DFT results

GGA-PBE run on orthorhombic HfTi2O6 [#21] finished: formation energy from the elements = -3.1 eV atom⁻¹
r2SCAN meta-GGA run on tetragonal Ba3TaPb2O9 [#123], with the lattice vectors of Ba3TaTi2O9 finished: DOS within ~0.4 eV of E_F = 0.065 states/eV per atom
GGA-PBEsol run on AgCu2Al [Imm2] finished: d_max from Ag to its first coordination shell = 2.821 angstrom
rev-vdW-DF2 run on NiCoN2Cl2 [Amm2] (remark: not the ground state) finished: formation energy from the elements = 0.2 eV atom⁻¹
DFT-LDA run on SrO2 [Fm-3m], at 4 GPa finished: computed band-gap energy = 0.0 eV
GGA-PBEsol run on tetragonal MoFeNi2 [#123] (remark: doubtful: the run may have ended in a false, metastable or unconverged electronic or spin state) finished: magnetic moment = 0.0 μB per atom
PET-OMat-S (machine-learned potential) run on tetragonal TaHfC2 [#123] finished: formation energy from the elements = -0.9 eV atom⁻¹
PET-OMAD-S (machine-learned potential) run on monoclinic Hf3TaTi2N6 [#12], (001)-plane biaxial strain: -3% finished: strain energy E_s = 34.37 meV atom⁻¹, mean biaxial stress (tension positive) = -17.89 GPa
r²SCAN+D3(BJ) run on tetragonal Mg4NAsCl2 [#119] finished: electron effective mass = 0.25 mₑ
GGA-PBEsol run on tetragonal bilayer strontium ruthenate finished: magnetic moment = 0.3 μB per atom
DFT-LDA run on hexagonal ordered W0.25Mo0.75Se2 [#187], (0001) biaxial strain, ε_∥ = +1.5%, ε_⊥ = 0 finished: strain energy E_s = 6.024 meV atom⁻¹, mean biaxial stress (tension positive) = 3.458 GPa
GGA-PBE run on hexagonal Cu2SnPd [#187] finished: DOS within ~0.2 eV of E_F = 0.473 states/eV per atom, unscreened plasma energy averaged over polarisation directions = 7.023 eV, ab-plane unscreened plasma frequency = 7.078 eV, Drude plasma energy ħω_p along the c axis = 6.913 eV, mean ρ_0 × λ over crystal directions = 8.822 10⁻¹⁶ Ω m², bulk resistivity × MFP, basal plane = 8.603 10⁻¹⁶ Ω m²
GGA-PBE run on A15 V3Pb, -1.6% [111] uniaxial strain finished: DOS within ~0.2 eV of E_F = 1.346 states/eV per atom, strain energy E_s = 0.200 meV atom⁻¹, σ (uniaxial, tension positive) = -0.603 GPa
GGA-PBE run on cristobalite-type boron arsenate, (110)-plane biaxial strain: +1.5% finished: computed direct band gap = 4.995 eV
vdW-DF2 run on rhombohedral antimony (remark: doubtful: it relaxed to a cell whose proportions differ from the given one's by over 8%) finished: DOS within ~0.4 eV of E_F = 0.164 states/eV per atom
MACE-MPA-0 (machine-learned potential) run on PdTe2, sheet, +1% biaxial strain in its plane finished: strain energy E_s = 1.514 meV atom⁻¹, avg. in-plane σ_2D (tension > 0) = 0.364 N/m
GGA-PBEsol run on SnHfGe2 [P-4m2] finished: average Fermi velocity = 3.410 10⁵ m/s
GFN1-xTB (tight binding) run on rhombohedral Ga2InN3 [#146] finished: mean atomic volume = 14 Å3/atom
PBE+U run on triclinic FeCrF5 [#2] finished: computed lowest unoccupied minus highest occupied band energy on the Brillouin-zone sampling grid (can exceed the band gap, 0 if smaller than 0.1 eV) = 2.74 eV
DFT-LDA run on rhombohedral Ga7Sb6As [#160] finished: formation energy from the elements = -0.2 eV atom⁻¹
rVV10 run on trigonal Pb6C5Ge [#156] finished: mean atomic volume = 22 Å3/atom
GGA-PBE run on TaGe [P63/mmc] (remark: doubtful) finished: DOS within ~0.2 eV of E_F = 0.505 states/eV per atom
GGA-PBEsol run on orthorhombic InGaAsSb [#31] finished: mean atomic volume = 28 Å3/atom
rSCAN run on trigonal La2Au2GeIn [#156] finished: DOS within ~0.2 eV of E_F = 0.552 states/eV per atom
GGA-PBEsol run on cubic HfSiO4 (hafnium silicate) [#216], with the lattice vectors of GeSiO4 finished: nearest-neighbor distance averaged over all atoms = 1.571 angstrom, avg. NN distance at the Hf site (4 neighbors) = 1.805 angstrom
GGA-PBEsol run on cubic VCoSi [#216] finished: formation energy from the elements = -0.6 eV atom⁻¹
GGA-PBEsol run on tetragonal Pb2FeNbO6 [#123], (001)-plane biaxial strain: +1.6% (remark: doubtful) finished: strain energy E_s = 5.123 meV atom⁻¹, mean biaxial stress (tension positive) = 4.483 GPa
PET-OMat-S (machine-learned potential) run on tetragonal SrIn2Ag [#123] finished: lowest zone-centre optic mode frequency (negative when imaginary) = 65.03 cm^-1
GGA-PBEsol run on orthorhombic PbSnTe2 [#25] finished: mean atomic volume = 32 Å3/atom
r2SCAN meta-GGA run on trigonal Ga2AlN3 [#156] finished: electron effective mass = 0.24 mₑ
PBE+D3(BJ) run on cinnabar (HgS) [P3221], -3% biaxial strain in the (0001) plane (remark: doubtful) finished: electron effective mass = 0.70 mₑ [measured: unstrained HgS (zinc blende, F-43m): electron mass = 0.05 m_e]
GGA-PBE run on orthorhombic SiO2 (silica) [#70], +1% strain along the [100] axis, no transverse cell relaxation finished: computed direct band gap = 5.451 eV [measured: unstrained SiO2 (P42/mnm): optical gap = 8.75 eV (single crystal, 290 K, optical absorption threshold)]